Simulation summary

| Formula | Symmetry | Functional | Bulk modulus B [GPa] | experiment |
|---|---|---|---|---|
| Cs2U2W2O13 | P-1 | r²SCAN | 34 | - |
| scheelite gadolinium vanadate | - | r²SCAN | 151 | GdVO4 (I41/amd): bulk modulus 114.6 GPa (powder, ultrasonic measurements) |
| CaCoPdGe2 | I-4m2 | r²SCAN | 93 | - |
| BaSr2Mg3 | P4/mmm | r²SCAN | 19 | - |